DFT results

* Cs₂HgSe₂ (space group Pbam), structure from r2SCAN with the rVV10 vdW correction: an optimally tuned hybrid with spin-orbit coupling theoretical band gap 3.7 eV [expt.: optical gap = 2.9 eV (powder, diffuse reflectance onset)]
* Ag₂GeS₃ (space group Cmc2₁): B3LYP theoretical least direct gap 1.94 eV [expt.: smallest direct gap = 2.13 eV (powder, UV-vis diffuse reflectance)]
* Tl2CeP2S7 (space group P21/c), on the r2SCAN+rVV10 structure: r2SCAN0 theoretical band gap 4.0 eV
* Mn2Al3Si3O11(OH)3 (space group P21/m): r2SCANh theoretical least direct gap 4.78 eV
* orthorhombic europium(III) fluoride: RPBE (remark: it relaxed far from the starting structure) volume 15 Å³/atom [expt.: volume = 12.74 Å³/atom (diffraction)]
* bcc vanadium: rev-vdW-DF2 spin moment of V 0.00 μB
* K₂Mg(CO₃)₂ (potassium magnesium carbonate) (space group R-3m): SCAN elastic constant C33 67.9 GPa, elastic constant C44 2.0 GPa, elastic constant C66 67.7 GPa
* LiBO2 (space group P21/c): BLYP lattice constant a 5.675 Å, lattice constant b 4.418 Å, lattice constant c 6.799 Å, cell angle β 108.93 degrees [expt.: a = 5.853, b = 4.346 Å (monoclinic, infinite BO2 chains, single crystal, P2_1/c setting, single-crystal XRD, on the paper's own axes)]
* chalcopyrite copper indium diselenide: revTPSS bulk modulus 59 GPa [expt.: bulk modulus = 53.6 GPa (chalcopyrite)]
* tetragonal strontium carbide: r2SCAN+D4 theoretical least direct gap 2.78 eV
* O₇Sn₂Ta₂ (space group Fd-3m), geometry: r2SCAN: HSE06 with spin-orbit coupling theoretical least direct gap 2.30 eV
* chalcopyrite zinc germanium arsenide: DFT-PBE volume 24 Å³/atom [expt.: volume = 22.40 Å³/atom (diffraction)]
* c-silicon: PBE+D3 electronic permittivity 12.9 [expt.: electronic permittivity = 11.6 (diamond, 300 K)]
* NdPt₂ (space group Fd-3m): SCAN volume 19 Å³/atom [expt.: volume = 18.98 Å³/atom (diffraction)]
* palmierite-type barium orthovanadate: MS2 theoretical least direct gap 4.29 eV [expt.: band gap = 3.8 eV (powder, diffuse reflectance)]
* rhombohedral TiF3 (space group R-3c): revPBE+D3 lattice constant a 5.413 Å, lattice constant c 13.728 Å [expt.: a = 5.44, c = 13.61 Å (VF3 type)]